Calculations on SrTl (Pm-3m) with vdW-DF-cx yield a cell volume per atom of 33 Å³ per atom. When SrTl (Pm-3m) is measured, the volume is 32.92 Å³/atom (diffraction).
Calculations on HfWO4 (Pc) (+1% uniaxial strain along [001]) with r2SCAN yield an average DOS within approximately ±0.4 eV of the Fermi level of 0.325 states/eV per atom.
With MACE-MPA-0 (machine-learned potential), we obtain for B3PAsSb (Imm2) an incompressibility of 155 GPa.
With PBEsol, we obtain for B1 InN (remark: without LO-TO splitting) a highest Γ-point phonon frequency of 274 cm^-1. Experimentally, InN (F-43m) has a highest zone-centre phonon of 457 cm⁻¹ (film, Raman scattering).
With LDA, we obtain for CrGaS2Br2 (Pmm2) a largest local spin magnetic moment μ_spin of 2.669 μB.
Calculations on Hf3NbN4 (P4/mmm) with WC (remark: doubtful: it includes the strain energy of another functional's geometry) yield a formation energy from the elements of -1.7 eV atom⁻¹.
Calculations on Ga4P2SbAs (Cm) ((001) plane strained biaxially by +2.4%) with GFN1-xTB (tight binding) yield an energy relative to the unstrained structure of 8.876 meV atom⁻¹ and an average in-plane stress (tensile positive) of 2.361 GPa.
With PBEsol, we obtain for WPtS4 (P2/m) (at a pressure of 6 GPa) a lattice parameter a of 4.845 Å, a b of 3.313 Å, a lattice parameter c of 6.193 Å, a crystal density of 8.477 g/cc, a nearest-neighbor distance averaged over all atoms of 2.377 Å and a mean distance d_avg of the 6 nearest atoms from the W site of 2.386 Å.